Computed values

tetragonal BaAuAlGe$_2$ in I4mm / hybrid DFT (HSE06) / calculated band gap 0.00 eV
cubic Mg$_4$ZnCd$_3$Al$_4$ in P-43m / DFT (r2SCAN) / formation energy 0.07 eV/atom
Cs2MoOF5 in I4mm, -3.6% biaxial strain in the (001) plane / DFT (LDA) / magnetic moment 0.11 μB/atom
triclinic Cu$_2$ZnSnS$_3$Se in P1, +1% [010] uniaxial strain / PET-OMAD-S+D3(BJ) (machine-learned potential) / volume 19.5 Å³/atom
tetragonal LaTiPd$_2$ in P4/mmm, at the lattice parameters of LaScPd$_2$ / DFT (r2SCAN) (remark: doubtful) / mean Fermi velocity 3.222 10⁵ m/s
tetragonal Ti$_2$Ir in I4/mmm / DFT (r2SCAN) / lowest optical phonon at the zone centre (negative if imaginary) 174.8 cm⁻¹
Y3Sc5O4 in C2 / DFT (r2SCAN) / density 4.433 g/cm³ / mean distance to the nearest neighbour 2.237 Å / lattice constant a 6.417 Å / lattice constant b 10.12 Å / lattice constant c 6.412 Å / β of the conventional cell 92.72 °
ZrGeO4 in I41/a, +0.75% biaxial strain in the (001) plane / DFT (r2SCAN) / energy relative to the unstrained cell 1.732 meV/atom / mean in-plane stress, positive in tension 3.503 GPa
BeAl2Te3Se in P1, -1.5% uniaxial strain along [100] / DFT (PBEsol) / static dielectric constant 10.2
tetragonal Co$_2$Pt$_8$ZnCd in I4/mmm, pressure: 15 GPa / PBEsol+SOC / density of states within about 0.4 eV of the Fermi level 0.820 states/eV per atom / largest spin moment on one atom 1.859 μB / largest orbital moment on one atom, in size 0.054 μB
monoclinic TiSnS$_2$Te$_2$ in C2 / DFT (r2SCAN) / lowest optical phonon at the zone centre (negative if imaginary) 25.83 cm⁻¹
tetragonal AgCuZnGeS$_4$ in I-4 / PET-MAD-S 1.6 (machine-learned potential) / lowest optical phonon at the zone centre (negative if imaginary) 54.86 cm⁻¹
trigonal MgLaCu$_2$P$_2$ in P-3m1 / DFT (PBEsol) / volume 17.0 Å³/atom
BaSrCuAs2 in Cmc21 / PET-OMat-S (machine-learned potential) (remark: doubtful: it relaxed to a cell whose proportions differ from the given one's by over 8%) / shear modulus (Hill average) 16.63 GPa / Young's modulus (Hill average) 42.93 GPa / Poisson's ratio (Hill average) 0.290 / longitudinal speed of sound in a polycrystal 3.387 km/s / transverse speed of sound in a polycrystal 1.841 km/s / elastic Debye temperature 197.5 K
orthorhombic TaNb$_2$ in Cmmm / hybrid DFT (HSE06) (remark: without LO-TO splitting) / highest zone-center phonon 209 cm-1
monoclinic Cs$_3$In$_2$I$_5$ in C2/m / DFT (PBEsol) (remark: without LO-TO splitting) / highest zone-center phonon 79 cm-1
orthorhombic NiSn$_4$ in Fmmm / optB86b-vdW / density of states within about 0.4 eV of the Fermi level 0.462 states/eV per atom
triclinic Ag$_4$Zn$_2$Si$_2$Se$_3$S$_5$ in P1, uniaxial strain ∥ [100]: +4.5%, transverse dimensions constant / r2SCAN+SOC / calculated band gap 1.65 eV
rhombohedral ScLiTe$_2$ in R3m / DFT (PBEsol) / calculated band gap 0.49 eV
tetragonal Sc$_3$Pd$_2$Ni in P4/mmm, uniaxial strain ∥ [110]: -3%, transverse dimensions constant / DFT (r2SCAN) (remark: without LO-TO splitting) / highest zone-center phonon 252 cm-1
orthorhombic RuRh in Pmma / DFT (LDA) / density of states within about 0.2 eV of the Fermi level 1.081 states/eV per atom / mean Fermi velocity 4.217 10⁵ m/s
Zr3TaN4 in Pmm2 / hybrid DFT (HSE06) (remark: doubtful: it includes the strain energy of another functional's geometry) / formation energy -1.63 eV/atom
tetragonal Hf$_5$CN$_4$ in I4/m, pressure: 6 GPa / DFT (r2SCAN) / density of states within about 0.2 eV of the Fermi level 0.254 states/eV per atom
monoclinic Sr$_2$CrNbO$_6$ in C2/m / CAM-B3LYP (remark: not the ground state) / largest spin moment on one atom 2.570 μB
AlAu2Cu9 in P-3m1 / DFT (r2SCAN) / lowest optical phonon at the zone centre (negative if imaginary) 63.85 cm⁻¹
Hf2TiMnAl3 in P6mm / mBEEF (remark: doubtful) / formation energy -0.32 eV/atom
GeSi3 in P2/m / PET-OMat-S (machine-learned potential) (remark: without LO-TO splitting) / highest zone-center phonon 489 cm-1 [lab value: Si0.75Ge0.25 (diamond-type random alloy, Fd-3m): highest zone-centre phonon = 502 cm⁻¹ (film, 300 K, Raman scattering)]
rhombohedral CsIrTe$_2$ in R-3m / DFT (PBEsol) / elastic Debye temperature 197.5 K
Ti6PtSn in Pm-3 / DFT (LDA) / calculated band gap 0.00 eV
Cs2K3NaH4F2 in C2, +0.5% biaxial strain in the (001) plane / DFT (PBEsol) / volume 22.9 Å³/atom
cubic CaYCuAl in F-43m, at the lattice parameters of CaYCuGa / r2SCAN+rVV10 / density of states within about 0.2 eV of the Fermi level 0.537 states/eV per atom / mean Fermi velocity 5.235 10⁵ m/s
orthorhombic In$_3$TiAl$_2$Sb$_6$ in Pmm2 / SevenNet-0 (machine-learned potential) / volume 33.5 Å³/atom